Computed values

indium bismuthide (InBi) in Pmmn, no. 59, -2% isotropic strain within the (001) plane | PBEsol (remark: without LO-TO splitting) | highest optical phonon frequency at Γ 133 1/cm
CsCl-type NiGa, biaxially strained by -3% in the (110) plane, cell otherwise fixed | revTPSS | DOS near E$_F$ (about ±0.2 eV) 0.391 states/eV per atom | mean carrier speed at the Fermi energy 7.717 10⁵ m/s | strain energy 32.03 meV/atom | average of the two in-plane principal stresses (tension taken as positive) -15.39 GPa
ordered SnS$_{0.6}$Se$_{1.4}$ in P3m1, no. 156 | rev-vdW-DF2 | lattice constant a 3.814 angstrom | cell length c 30.25 angstrom | ρ 5.413 g/cc | mean nearest-neighbour (NN) spacing 2.693 angstrom
beta-BiI in C2/m, +1.2% biaxial strain in the (100) plane | LDA | calculated E$_g$ (direct) 0.343 eV; vs measured: unstrained BiI (C2/m): band gap 0.09 eV (ARPES)
wurtzite AlSb in P63mc | r2SCAN | ρ 4.191 g/cc | mean nearest-neighbour (NN) spacing 2.672 angstrom | lattice constant a 4.355 angstrom | cell length c 7.177 angstrom | minimum nearest-neighbour distance for Al 2.672 angstrom; vs measured: AlSb (F-43m): density 4218 kg/m³ (298 K)
η2-AlCu | WC | DOS near E$_F$ (about ±0.2 eV) 0.204 states/eV per atom
Ge3SiO8 in R-3 | PBEsol | calculated E$_g$ (direct) 1.746 eV
PdNiZn2 in P4/mmm, +1.6% uniaxial strain along [110], other dimensions held | PBE | mean nearest-neighbour (NN) spacing 2.559 angstrom | minimum first-shell distance around Pd 2.645 angstrom | maximum distance from Pd to its first-shell neighbors 3.058 angstrom
ZrWGe in Ima2, on the lattice of ZrWSi | MS2 | calculated electronic band gap 0.00 eV
HfSnS$_4$ in Cmmm, no. 65 | PBEsol (remark: doubtful: it includes the strain energy of another functional's geometry) | E$_{form}$ -0.88 eV per atom
fluorite-type barium chloride, uniaxial [001] strain of +1.5% | LDA (remark: doubtful) | m$_e$* 0.85 m_0
magnesium tin nitride (MgSnN$_2$) in P3m1, no. 156 | mBJ (remark: doubtful) | hole effective mass m$_h$* harmonically averaged over directions 0.744 m_0
lead iron tantalate (Pb$_2$FeTaO$_6$) in Pmm2, no. 25, 1.5 GPa | PBEsol | DOS near E$_F$ (about ±0.2 eV) 0.209 states/eV per atom | spin polarization P close to the Fermi level -60.37 % | maximum site-projected spin moment 3.905 Bohr magnetons; vs measured: Pb2FeTaO6 (alloy, R3m) at ambient pressure: ordered moment 3.08 μB (for Fe, 10 K, neutron powder diffraction)
ordered CdS$_{0.5}$Te$_{0.5}$ in P3m1, no. 156 | Stillinger-Weber (force field) | G$_{VRH}$ 26.17 GPa | Young's modulus E in the Hill approximation 66.59 GPa | elastic constant C$_{11}$ 81.09 GPa | elastic constant C$_{12}$ 31.33 GPa | elastic constant C$_{13}$ 29.95 GPa | elastic constant C$_{33}$ 94.61 GPa
low cristobalite (silica), 3 GPa | non-SCC DFTB (tight binding) (remark: without LO-TO splitting) | highest optical phonon frequency at Γ 1129 1/cm; vs measured: SiO2 (P41212) at ambient pressure: highest zone-centre phonon 1196 cm⁻¹ (powder, infrared spectroscopy)
AlCu$_2$InO$_4$ in P2/m, no. 10 | MACE-MPA-0 (machine-learned potential) | G$_{VRH}$ 52.22 GPa | Young's modulus E in the Hill approximation 139.2 GPa | Poisson's ratio (Hill) 0.333 | polycrystalline longitudinal elastic wave velocity v$_l$ 6.085 km/s | aggregate shear-wave velocity V$_S$ 3.045 km/s | elastic-constant Debye temperature T$_D$ 440.9 K
LuAP (LuAlO$_3$) in R$\bar{3}$c, no. 167 | r2SCAN | ρ 8.411 g/cc | mean nearest-neighbour (NN) spacing 1.944 angstrom | lattice constant a 5.225 angstrom | cell length c 12.52 angstrom | average distance from the Lu site to its 3 nearest neighbors 2.178 angstrom; vs measured: LuAlO3 (perovskite, Pnma): density 8.34 g/cm³ (single crystal)
GeSc$_2$Se$_2$Te$_2$ in I$\bar{4}$m2, no. 119, -1.2% isotropic strain within the (001) plane | r2SCAN | hole effective mass m$_h$* harmonically averaged over directions 0.190 m_0 | strain energy 3.775 meV/atom | average of the two in-plane principal stresses (tension taken as positive) -1.909 GPa
ordered Ga$_{0.8}$Al$_{0.2}$P in Imm2, no. 44, -3.6% isotropic strain within the (001) plane | HSE06@PBE | calculated E$_g$ (direct) 2.477 eV
HfZr2O6 in P-3m1 | PBEsol | E$_{form}$ -3.51 eV per atom
ScZnAlO$_4$ in R3m, no. 160, +1% isotropic strain within the (0001) plane | PET-OMAD-S (machine-learned potential) | lowest Γ-point phonon frequency excluding acoustic modes (imaginary reported as negative) 106.3 1/cm
ZrSi$_5$N$_8$ in I$\bar{4}$, no. 82, same cell size and shape as GeSi$_5$N$_8$ | GFN1-xTB (tight binding) | lowest Γ-point phonon frequency excluding acoustic modes (imaginary reported as negative) 97.90 1/cm
Bi2S3, sheet, +2% biaxial strain in its plane | PBE0@PBE | ionization potential (IP) 7.24 eV
rutile (titanium dioxide), -3% isotropic strain within the (001) plane | PBE (remark: doubtful) | m$_e$* 0.88 m_0; vs measured: unstrained TiO2 (anatase, I41/amd): electron mass 1 m_e (smallest effective mass, slightly oxygen-deficient)